DFT results

[LDA] FeI₄ (space group #65): density of states N(E) averaged over approximately E_F ± 0.4 eV = 1.036 states/eV per atom, max. atomic spin moment m_s = 1.880 μ_B
[r²SCAN] CsZnBiBr₆ (space group #149), in the CsCdBiBr₆ lattice: mean nearest-neighbour distance = 2.805 Å, ⟨d_NN⟩ (Zn site, 6-fold coordination) = 2.659 Å
[GLLB-SC] Ca₄PTe₂Cl (space group #139) (remark: doubtful): CBM effective mass = 0.38 m₀
[HSE06] Sr₃Sc₂O₅Te (space group #123): atomic volume = 17.4 Å^3/atom
[SevenNet-l3i5 (machine-learned potential)] Ni₂Ag₃ (space group #166): atomic volume = 15.3 Å^3/atom
[PBEsol] NaNO₃ (space group #155): length of lattice vector a = 5.064 Å, unit-cell parameter c = 8.718 Å, density ρ = 2.187 g/cm3, mean nearest-neighbour distance = 1.491 Å [lab value: NaNO3 (R-3c): density = 2.257 g/cm³ (trigonal)]
[r²SCAN] VPt (space group #221): atomic volume = 15.1 Å^3/atom [lab value: VPt (P4/mmm): volume = 14.08 Å³/atom (diffraction)]
[N12] AuAg₃In₂ (space group #38): E_f = -0.08 eV/atom
[PBEsol] BeNa₂SnS₄ (space group #82): bulk modulus B = 36 GPa
[PET-OMAD-S (machine-learned potential)] CaMg₂Ag₄ (space group #139) (remark: without LO-TO splitting): highest-frequency Γ mode without LO–TO splitting = 367 1/cm
[HSE06] Mg₂ZnO₃ (space group #71), +0.8% [001] uniaxial strain: calculated direct gap E_g,dir = 5.277 eV
[HSE06] Cd₆SeTe₅ (space group #146): calculated direct gap E_g,dir = 1.454 eV, hole conductivity effective mass (directional harmonic mean) = 0.278 m₀
[rev-vdW-DF2] Li2PdSb (space group F-43m): E_f = -0.55 eV/atom
[rVV10] Ni₃Ag (space group #221): density of states N(E) averaged over approximately E_F ± 0.2 eV = 1.370 states/eV per atom, avg. Fermi velocity v_F = 2.461 10⁵ m/s, spin polarisation near the Fermi level = -68.97 %, Hill shear modulus = 65.23 GPa, aggregate Young's modulus Y (VRH) = 172.0 GPa, C11 = 209.7 GPa
[SevenNet-0 (machine-learned potential)] Bi₂InO₄F (space group #12) (remark: without LO-TO splitting): highest-frequency Γ mode without LO–TO splitting = 477 1/cm
[r²SCAN] Ta2Si3C4Ge (space group I-4m2), -1.5% biaxial strain in the (110) plane: min. optical phonon freq. at Γ (imag. as negative) = 56.91 1/cm
[PET-OMAD-S (machine-learned potential)] Sr2Br3Cl (space group P-4m2): Hill shear modulus = 9.94 GPa, aggregate Young's modulus Y (VRH) = 27.02 GPa, ω_max(Γ) of the simulation cell = 145.4 1/cm, formation energy referenced to the Fm3̄m phases of SrCl₂ and SrBr₂ = 10.62 meV/atom, Hill-averaged Poisson ratio = 0.359, polycrystalline longitudinal sound velocity = 3.367 km/s
[HSE06] ordered Mg₀.₂₅Hg₀.₂₅Zn₀.₅Te (space group #156), -2% (0001) biaxial strain: length of lattice vector a = 4.375 Å, unit-cell parameter c = 14.91 Å, density ρ = 5.819 g/cm3, mean nearest-neighbour distance = 2.689 Å, minimum first-shell distance around Te = 2.658 Å, longest Te–X distance (X = first-shell neighbor) = 2.802 Å
[r²SCAN] Rb₂TeO₂F₄ (space group #87), -2.4% [001] uniaxial strain: average transverse strain = 0.601 %
[PBEsol] Li7P (space group Fm-3m): atomic volume = 16.1 Å^3/atom
[r²SCAN] GeCu₂O₄ (space group #15): min. optical phonon freq. at Γ (imag. as negative) = 110.0 1/cm
[r²SCAN] YZn₃Sb₃ (space group #194): E_f = -0.41 eV/atom
[SOGGA] LiTlCl2 (space group Cmcm), -1.5% biaxial strain in the (010) plane: orientationally averaged electronic relative permittivity ε_r,∞ = 3.756, static refractive index n(0) averaged over directions = 1.938
[r²SCAN] SrGa₂O₄ (space group #227), in the SrSc₂O₄ lattice (remark: without LO-TO splitting): highest-frequency Γ mode without LO–TO splitting = 620 1/cm
[LDA] Au₃SnSb₂ (space group #69): atomic volume = 22.1 Å^3/atom
[PBEsol] Sr₂Ga₃Al₄Si (space group #115): bulk modulus B = 61 GPa
[HSE06] Rb₂NaInI₃Cl (space group #6): average nearest-neighbor distance around I (CN = 6) = 3.553 Å, average nearest-neighbor distance around Cl (CN = 6) = 3.341 Å
[HISS] B3 AlP: calculated direct gap E_g,dir = 4.747 eV [lab value: smallest direct gap = 3.63 eV (zincblende, at zone centre, extrapolated to 0 K)]
[SOGGA] ordered Mg₀.₂₅Hg₀.₇₅Se₀.₂₅Te₀.₇₅ (space group #160), -0.8% (0001) biaxial strain: elastic strain energy = 0.986 meV/atom, mean biaxial stress (tension positive) = -0.601 GPa
[GFN1-xTB (tight binding)] NaAg₄Br₅ (space group #139), -1.6% (001) biaxial strain: elastic strain energy = 3.440 meV/atom, mean biaxial stress (tension positive) = -1.454 GPa
[r²SCAN] zinc blende BeS, +1% (110) biaxial strain: min. optical phonon freq. at Γ (imag. as negative) = 543.5 1/cm
[HSE06] Li₅AgSb₂O₈ (space group #81): ω_max(Γ) of the simulation cell = 754.7 1/cm